ordered In0.25Al0.75P (R3m), +0.75% (10-10) biaxial strain; WC; calculated min. direct gap 1.916 eV
Al2NP (P-4m2); PBE+D3(BJ); density of states within about 0.2 eV of the Fermi energy 0.092 states/eV per atom; G_Hill 64.19 GPa; Hill-averaged Young's modulus 163.9 GPa; stiffness matrix element C11 206.1 GPa; stiffness matrix element C12 65.61 GPa; stiffness matrix element C13 99.02 GPa
SrGeS3 (R32); PBE; calculated density 3.493 g cm⁻³; mean nearest-neighbour distance 2.559 Å; length of lattice vector a 7.029 Å; c-axis lattice parameter 17.09 Å; average S-site bond length (2 nearest neighbors) 2.509 Å
tungsten oxide WO2, sheet; PBE0@PBE; calculated min. direct gap 3.390 eV
tungsten molybdenum nitride WMo2N3 (P-3m1); SevenNet-0 (machine-learned potential); bulk modulus 374 GPa
Li2TaNbO6 (Fm-3m); r2SCAN; length of lattice vector a 7.865 Å; calculated density 5.238 g cm⁻³; mean nearest-neighbour distance 2.128 Å
SrCaTiZrO6 (F-43m); r2SCAN; average electron effective mass 0.63 mₑ
thallium lutetium telluride TlLuTe2 (R-3m); PET-OMat-S (machine-learned potential); enthalpy of formation -1.02 eV per atom
zirconium tin selenide ZrSnSe4, sheet, under an in-plane biaxial strain of +3%; PBE; WF 6.09 eV
ordered Hf0.6Ti0.4N (Immm); PW91 (remark: doubtful: it includes the strain energy of another functional's geometry); enthalpy of formation -1.77 eV per atom
BaSrCaMgSi2O8 (P3m1), -1.5% [0001] uniaxial strain; PBE; average strain perpendicular to the loading direction 0.314 %
Ti-Pd-Pt-Sn compound Ti4PdPt3Sn4 (P-43m), [110]–[001] shear strain: +2.25%; SCAN; direction-averaged hole mass mh (harmonic mean) 0.741 mₑ
Cd2AsCl (P3m1), -1% (0001) biaxial strain; PBE; lattice strain perpendicular to the (0001) planes 1.041 %
BN (Fmm2), -2.4% (010) biaxial strain; GFN1-xTB (tight binding); volume 8.9 Å³/atom; vs experiment: unstrained BN (F-43m): volume = 5.91 Å³/atom (diffraction)
In2Ge2O7 (Fd-3m), +1.2% biaxial strain in the (001) plane; r2SCAN; E_strain 3.900 meV atom⁻¹; avg. in-plane stress (+ = tension) 5.310 GPa
zirconium selenide ZrSe2 (P-3m1), external pressure of 3 GPa; PBE+D3(BJ); stiffness matrix element C44 27.76 GPa; Poisson's ratio (Voigt–Reuss–Hill average) 0.232
Li2Bi2SO3 (Imm2); PBE+D3(BJ); volume 18.7 Å³/atom
Co-Fe compound CoFe (C2/m), +3% [010] uniaxial strain; PBE; volume 11.5 Å³/atom; vs experiment: unstrained CoFe (Pm-3m): volume = 11.66 Å³/atom (diffraction)
AlBNP (P3m1), +1% (0001) biaxial strain; PBE; E_strain 2.909 meV atom⁻¹; avg. in-plane stress (+ = tension) 4.059 GPa
Ta2N (P63/mmc), on the lattice of Re2N; PBE; density of states within about 0.2 eV of the Fermi energy 0.438 states/eV per atom
iron chromium selenide FeCr2Se4 (C2/m), -3% (010) biaxial strain; PBEsol; density of states within about 0.2 eV of the Fermi energy 0.901 states/eV per atom
B2Al5P2As5 (R3m); LAK (remark: doubtful: it includes the strain energy of another functional's geometry); enthalpy of formation -0.32 eV per atom
TaTiN2 (P-6); MACE-MPA-0 (machine-learned potential); bulk modulus 273 GPa
ordered Sb2Se1.5Te1.5, sheet, under an in-plane biaxial strain of +1.5%; r2SCAN; E_strain 2.922 meV atom⁻¹; mean in-plane stress (σxx + σyy)/2 (negative in compression) 1.011 N/m
AgEuHfWO6 (F-43m); r2SCAN; magnetic moment 0.68 μB per atom
InGaPSb (P3m1), at 1.5 GPa; PET-OMAD-S+D3(BJ) (machine-learned potential); min. optical phonon freq. at Γ (imag. as negative) 36.76 cm^-1
SrMnSiO4 (P2_12_12_1); PBE+U; volume 14.2 Å³/atom
ordered Ga0.25Al0.75N (Cm), -1.5% (001) biaxial strain; PBEsol; average electron effective mass 0.28 mₑ
Au2PbPSb (Amm2), +3% (001) biaxial strain; WC; density of states within about 0.2 eV of the Fermi energy 0.434 states/eV per atom
Mg3ZnO4 (R-3m), -1% uniaxial strain along [11-20]; rigid-ion Morse (force field) (remark: without LO-TO splitting); highest optical phonon frequency at Γ 721 cm^-1
ordered Si0.5Ge0.5 (P3m1), -0.75% (0001) biaxial strain; GW (G0W0 from PBEsol); calculated band gap 0.91 eV; vs experiment: Si0.5Ge0.5 (alloy, amorphous): optical gap = 1.43 eV (film, hydrogenated a-Si,Ge:H, about 50 at.% Ge, magnetron sputtered, Tauc plot)
tin indium aluminum oxide Sn2InAl3O8 (Cm); SevenNet-0 (machine-learned potential); bulk modulus 65 GPa